DFT results

Task: estimate the GGA-PBEsol result for CdPtF6 in R-3m.
Answer: density 5.426 g/cm^3, avg. NN distance rNN 1.994 angstrom and c-axis lattice parameter 6.166 angstrom
In experiments on CdPtF6 (LiSbF6 type, R-3), the density is 6.28 g/cm³ (powder).

Task: estimate the GGA-PBEsol result for Al3Cu in Pm-3m.
Answer: density 4.060 g/cm^3, avg. NN distance rNN 2.754 angstrom, lattice parameter along the a axis 3.895 angstrom and shortest Cu–X distance (X any atom) 2.754 angstrom

Task: estimate the GGA-PBEsol result for MoTaN2 in P-3m1.
Answer: density 12.40 g/cm^3, avg. NN distance rNN 2.186 angstrom, lattice parameter along the a axis 2.866 angstrom, c-axis lattice parameter 5.742 angstrom and avg. NN distance at the Ta site (6 neighbors) 2.200 angstrom

Q: What does r²SCAN give for TiHf2NbS8 in Cmm2?
A: The density is 4.901 g/cm^3, the avg. NN distance rNN is 2.418 angstrom, the lattice parameter along the a axis is 8.454 angstrom, the length of lattice vector b is 8.524 angstrom, the c-axis lattice parameter is 7.092 angstrom and the avg. NN distance at the S site (3 neighbors) is 2.485 angstrom.

Task: estimate the GGA-PBE result for Pb2SiO4 in I4/mmm.
Answer: density 8.953 g/cm^3, avg. NN distance rNN 2.049 angstrom, lattice parameter along the a axis 3.744 angstrom, c-axis lattice parameter 13.40 angstrom and average Pb-site bond length (first coordination sphere) 2.650 angstrom
Measurements on Pb2SiO4 (monoclinic) find a density of 7.6 g/cm³ (298 K).

Q: What does GGA-PBEsol give for ordered Zr0.5Ti0.5Si2 in Amm2?
A: The density is 4.590 g/cm^3, the avg. NN distance rNN is 2.529 angstrom, the lattice parameter along the a axis is 3.609 angstrom, the length of lattice vector b is 3.596 angstrom and the avg. NN distance at the Zr site (10 neighbors) is 2.780 angstrom.

Task: estimate the GGA-PBEsol result for ordered InP0.4As0.4Sb0.2 in Imm2.
Answer: density 5.340 g/cm^3, avg. NN distance rNN 2.619 angstrom, lattice parameter along the a axis 4.312 angstrom, length of lattice vector b 4.312 angstrom, c-axis lattice parameter 30.36 angstrom and avg. NN distance at the In site (4 neighbors) 2.638 angstrom

Q: What does GGA-PBE give for magnesium tin nitride (MgSnN2) in R3m?
A: The density is 4.907 g/cm^3, the avg. NN distance rNN is 2.065 angstrom, the lattice parameter along the a axis is 3.439 angstrom, the c-axis lattice parameter is 16.96 angstrom and the average Sn-site bond length (first coordination sphere) is 2.010 angstrom.

Q: What does rev-vdW-DF2 give for SbMnSe3 in C2/m?
A: The density is 5.723 g/cm^3, the avg. NN distance rNN is 2.528 angstrom, the lattice parameter along the a axis is 6.748 angstrom, the length of lattice vector b is 11.39 angstrom, the c-axis lattice parameter is 6.567 angstrom and the lattice angle β of the conventional cell is 108.0 degrees.

Task: estimate the GGA-PBEsol result for ordered Al0.25Ga0.75P in P-43m (-1.2% biaxial strain parallel to (001)).
Answer: density 3.752 g/cm^3, avg. NN distance rNN 2.347 angstrom, shortest P–neighbor distance in the first coordination shell 2.346 angstrom, longest center-to-vertex distance in the P coordination polyhedron 2.351 angstrom and out-of-plane strain ε⊥ for the (001) orientation 1.099 %

Q: What does GGA-PBEsol give for nickel (Ni) in I4/mmm?
A: The density is 9.297 g/cm^3, the avg. NN distance rNN is 2.399 angstrom, the lattice parameter along the a axis is 2.894 angstrom, the c-axis lattice parameter is 2.503 angstrom and the avg. NN distance at the Ni site (10 neighbors) is 2.420 angstrom.
When Ni (Fm-3m) is measured, the density is 8.8 g/cm³.

Q: What does GGA-PBEsol give for CuCaSe2 in P4/mmm?
A: The density is 4.903 g/cm^3, the avg. NN distance rNN is 2.567 angstrom, the lattice parameter along the a axis is 4.794 angstrom, the c-axis lattice parameter is 3.855 angstrom and the avg. NN distance at the Se site (2 neighbors) is 2.397 angstrom.

Q: What does GGA-PBEsol give for PbSiCSn in Pmn2_1?
A: The density is 7.637 g/cm^3, the avg. NN distance rNN is 2.284 angstrom, the lattice parameter along the a axis is 3.177 angstrom, the length of lattice vector b is 9.496 angstrom, the c-axis lattice parameter is 5.275 angstrom and the average Pb-site bond length (first coordination sphere) is 3.015 angstrom.

Q: What does GGA-PBEsol give for wüstite (iron(II) oxide) (R-3m starting geometry)?
A: The density is 6.221 g/cm^3, the avg. NN distance rNN is 2.124 angstrom, the lattice parameter along the a axis is 4.249 angstrom and the shortest Fe–X distance (X any atom) is 2.124 angstrom.
Measurements on it find a density of 5700 kg/m³, or 5.7 g/cm³ (cubic, 298 K) and a = 4.28 Å (face-centered cubic).

Q: What does GGA-PBE give for Ag2CuBi in Pmm2?
A: The density is 10.21 g/cm^3, the avg. NN distance rNN is 2.853 angstrom, the lattice parameter along the a axis is 4.613 angstrom, the length of lattice vector b is 6.043 angstrom, the c-axis lattice parameter is 5.698 angstrom and the avg. NN distance at the Bi site (12 neighbors) is 3.120 angstrom.

Task: estimate the r²SCAN result for scandium fluoride (ScF3) in R-3c.
Answer: density 2.587 g/cm^3, avg. NN distance rNN 2.022 angstrom, c-axis lattice parameter 14.01 angstrom and avg. NN distance at the Sc site (6 neighbors) 2.022 angstrom
When it is measured, the density is 2.62 g/cm³.

Task: estimate the GGA-PBEsol result for InScO3 in R-3.
Answer: density 5.666 g/cm^3 and avg. NN distance rNN 2.075 angstrom

Q: What does GGA-PBE give for cubic perovskite cesium magnesium fluoride?
A: The density is 4.642 g/cm^3, the avg. NN distance rNN is 2.300 angstrom, the lattice parameter along the a axis is 4.247 angstrom and the avg. NN distance at the Cs site (12 neighbors) is 3.003 angstrom.

Q: What does GGA-PBEsol give for pyrite-type ruthenium dioxide?
A: The density is 7.909 g/cm^3, the avg. NN distance rNN is 1.972 angstrom, the lattice parameter along the a axis is 4.817 angstrom and the shortest Ru–X distance (X any atom) is 1.972 angstrom.
In experiments on RuO2 (Pa-3), a = 4.859 Å (time-of-flight neutron powder diffraction). In experiments on RuO2 (tetragonal, P42/mnm), the density is 6970 kg/m³ (298 K).

Q: What does GGA-PBEsol give for YAgOS in Pmm2?
A: The density is 5.688 g/cm^3, the avg. NN distance rNN is 2.287 angstrom, the lattice parameter along the a axis is 4.046 angstrom, the length of lattice vector b is 4.376 angstrom, the c-axis lattice parameter is 4.037 angstrom and the avg. NN distance at the Ag site (4 neighbors) is 2.383 angstrom.

Q: What does GGA-PBE give for GaAlBP3 in P3m1?
A: The density is 3.128 g/cm^3, the avg. NN distance rNN is 2.182 angstrom, the lattice parameter along the a axis is 3.652 angstrom, the c-axis lattice parameter is 18.42 angstrom and the average P-site bond length (first coordination sphere) is 2.248 angstrom.

Task: estimate the GGA-PBE result for MoHfO5 in Amm2.
Answer: density 5.844 g/cm^3, avg. NN distance rNN 1.912 angstrom, lattice parameter along the a axis 3.847 angstrom, length of lattice vector b 3.867 angstrom, c-axis lattice parameter 13.54 angstrom and avg. NN distance at the Hf site (6 neighbors) 2.113 angstrom

Q: What does GGA-PBE give for GaScO3 in C2/m?
A: The density is 4.774 g/cm^3, the avg. NN distance rNN is 1.966 angstrom, the lattice parameter along the a axis is 11.17 angstrom, the length of lattice vector b is 3.105 angstrom, the c-axis lattice parameter is 6.773 angstrom and the lattice angle β of the conventional cell is 105.4 degrees.

Q: What does GGA-PBE give for Y4Sb2Se3 in P-43m?
A: The density is 4.214 g/cm^3, the avg. NN distance rNN is 2.897 angstrom, the lattice parameter along the a axis is 6.907 angstrom and the avg. NN distance at the Se site (4 neighbors) is 2.938 angstrom.

Task: estimate the LDA result for WO2Cl in P4/mmm (+0.8% biaxial strain in the (001) plane).
Answer: density 6.154 g/cm^3 and avg. NN distance rNN 2.010 angstrom

Task: estimate the GGA-PBEsol result for zinc-blende cupric oxide.
Answer: density 5.906 g/cm^3, avg. NN distance rNN 1.937 angstrom, lattice parameter along the a axis 4.472 angstrom and shortest Cu–X distance (X any atom) 1.937 angstrom
As measured, CuO (C2/c) has a density of 6.4 g/cm³ (293 to 298 K).

Task: estimate the GGA-PBEsol result for ZrOTe in I-4m2.
Answer: density 6.033 g/cm^3, avg. NN distance rNN 2.369 angstrom, lattice parameter along the a axis 5.309 angstrom, c-axis lattice parameter 9.174 angstrom and avg. NN distance at the Te site (3 neighbors) 2.733 angstrom

Task: estimate the PBE+D3(BJ) result for ordered TiS0.5Se1.5 in P3m1.
Answer: density 4.943 g/cm^3, avg. NN distance rNN 2.514 angstrom, lattice parameter along the a axis 3.414 angstrom, c-axis lattice parameter 12.13 angstrom and avg. NN distance at the Ti site (6 neighbors) 2.528 angstrom

Q: What does GGA-PBE give for FeBi2AlO6 in R3?
A: The density is 8.076 g/cm^3, the avg. NN distance rNN is 2.005 angstrom, the lattice parameter along the a axis is 5.540 angstrom, the c-axis lattice parameter is 13.85 angstrom and the avg. NN distance at the Al site (6 neighbors) is 1.953 angstrom.

Q: What does GGA-PBEsol give for ordered Zr0.25Hf0.75Si0.5Ge0.5 in Pm?
A: The density is 9.933 g/cm^3, the avg. NN distance rNN is 2.592 angstrom, the lattice parameter along the a axis is 5.285 angstrom, the length of lattice vector b is 3.761 angstrom, the c-axis lattice parameter is 7.443 angstrom and the lattice angle β of the conventional cell is 110.7 degrees.

Task: estimate the r²SCAN result for SnGe2O6 in C2 (C2 ordered phase, 33% dissimilar pairs).
Answer: density 4.569 g/cm^3, avg. NN distance rNN 1.793 angstrom, lattice parameter along the a axis 8.774 angstrom, length of lattice vector b 5.015 angstrom, c-axis lattice parameter 11.89 angstrom and lattice angle β of the conventional cell 90.17 degrees

Q: What does GGA-PBEsol give for rock-salt indium arsenide in Fm-3m?
A: The density is 6.962 g/cm^3, the avg. NN distance rNN is 2.828 angstrom, the lattice parameter along the a axis is 5.657 angstrom and the shortest In–X distance (X any atom) is 2.828 angstrom.
Experiment gives InAs (F-43m) a density of 5.7 g/cm³.